| compound | symmetry | case | experiment | method | remark | top zone-centre optical mode [1/cm] |
|---|---|---|---|---|---|---|
| rhombohedral Pb7STe6 | No. 166 | - | - | DFT-PBEsol | without LO-TO splitting | 182 |
| tetragonal silicon disulfide | - | +0.8% (110) biaxial strain | unstrained SiS2 (bulk chain structure of edge-sharing tetrahedra, Ibam): highest zone-centre phonon 630 cm⁻¹ (Raman) | DFT-r2SCAN | without LO-TO splitting | 544 |
| rhombohedral SrAl2HfO6 | No. 146 | - | - | DFT-PBEsol | without LO-TO splitting | 734 |
| trigonal Cd6S2SeTe3 | No. 156 | - | - | PET-OMat-S (machine-learned potential) | without LO-TO splitting | 264 |
| orthorhombic W5Ag | No. 65 | -2% (001) biaxial strain | - | MACE-MPA-0 (machine-learned potential) | without LO-TO splitting | 179 |
| monoclinic Ta2AgPdAl2 | No. 12 | with the lattice vectors of Ta2CuPdAl2 | - | DFT-HSE06 | without LO-TO splitting | 507 |
| trigonal RhPt2Sn2 | No. 164 | with the lattice vectors of RhPt2Ga2 | - | DFT-PBEsol | without LO-TO splitting | 272 |
| hexagonal GdCuO2 | No. 194 | -2% (0001) biaxial strain | - | MACE-MPA-0 (machine-learned potential) | without LO-TO splitting | 697 |
| monoclinic CdHgSe2 | No. 8 | -1.5% (001) biaxial strain | - | Stillinger-Weber (force field) | without LO-TO splitting | 249 |
| tetragonal Ac2SeSBr2 | No. 115 | - | - | DFT-r2SCAN | without LO-TO splitting | 210 |
| cubic indium nitride | No. 216 | +1.6% (001) biaxial strain, out-of-plane dimension fixed | InN (F-43m): highest zone-centre phonon 457 cm⁻¹ (film, Raman scattering) | AM05 | without LO-TO splitting | 426 |
| zircon-type gadolinium arsenate | - | +2.25% [110]/[001] shear strain | unstrained GdAsO4 (I41/amd): highest zone-centre phonon 887 cm⁻¹ (polarised Raman) | DFT-PBEsol | without LO-TO splitting | 848 |